According to DFT-HSE06, K2YBiSeS3 (Pm) has an enthalpy of mixing ΔH$_{mix}$ from the P2/m end members K$_2$YBiS$_4$ and K$_2$YBiSe$_4$ of 7.934 meV/atom. According to HSE06+D3(BJ), Sn$_3$S$_2$Se$_2$Te$_2$ (P3m1) has a density of states N(E) averaged over approximately E$_F$ ± 0.2 eV of 0.108 states/eV per atom. At the DFT-PBEsol level, ordered In$_{0.4}$Ga$_{0.4}$Al$_{0.2}$N (I$\bar{4}$m2) shows a volume per atom of 12.7 Å³ per atom. According to DFT-r2SCAN, MgSnPSb (I2$_1$2$_1$2$_1$) has a heat of formation of -0.27 eV/atom. According to PET-MAD-S 1.6 (machine-learned potential), cubic perovskite rubidium calcium hydride has a volume per atom of 18.4 Å³ per atom. In experiments on it, the volume is 18.80 Å³/atom (diffraction). According to PET-OMat-S (machine-learned potential), Nb$_4$VCrC$_2$N$_4$ (Cm) has a volume per atom of 10.4 Å³ per atom. At the DFT-HSE06 level, rubidium indium iodide (RbIn$_4$I$_5$) (I4/m) ((001) in-plane biaxial strain of +0.75%) shows a min. optical phonon freq. at Γ (imag. as negative) of 18.47 1/cm. According to PBEsol+DMFT, LiLu2RuO6 (P21/c) (-0.8% uniaxial strain along [010]) has a maximum long-time d-shell magnetic moment in the paramagnetic phase of 2.328 μ_B and a highest instantaneous on-site magnetic moment of the d electrons of 2.647 μ_B. According to MS1, intermetallic Nb$_6$PtAu (Pm$\bar{3}$) has a volume per atom of 17.3 Å³ per atom. At the LDA (VWN) level, α-titanium shows a density of states N(E) averaged over approximately E$_F$ ± 0.2 eV of 1.217 states/eV per atom and an avg. Fermi velocity v$_F$ of 2.560 10⁵ m/s. At the DFT-HSE06 level, InGa$_2$N$_2$As (P3m1) (at 5 gigapascals) shows a density of states N(E) averaged over approximately E$_F$ ± 0.2 eV of 0.067 states/eV per atom. At the DFT-HSE06 level, scandium zinc carbide (Sc$_3$ZnC) (P6$_3$/m) (same cell size and shape as Sc$_3$ZnO) shows a calculated bandgap energy of 0.00 eV. According to DFT-PBEsol, Ag$_2$AlBS$_4$ (I$\bar{4}$) ((001) in-plane biaxial strain of +0.75%) has a volume per atom of 18.2 Å³ per atom. At the DFT-PBEsol level, BaPbSe2 (R-3m) shows a heat of formation of -1.27 eV/atom. At the DFT-r2SCAN level, intermetallic MoRuAl (I4mm) shows a ρ$_{0λ}$ within the basal plane of 11.97 10⁻¹⁶ Ω m² and a product of resistivity and electron mean free path along the c direction of 11.69 10⁻¹⁶ Ω m². According to PET-MAD-S 1.6 (machine-learned potential), rubidium sodium mercury fluoride (Rb$_2$NaHgF$_6$) (Fm$\bar{3}$m) (same cell size and shape as Rb$_2$NaZnF$_6$) has a min. optical phonon freq. at Γ (imag. as negative) of 39.12 1/cm.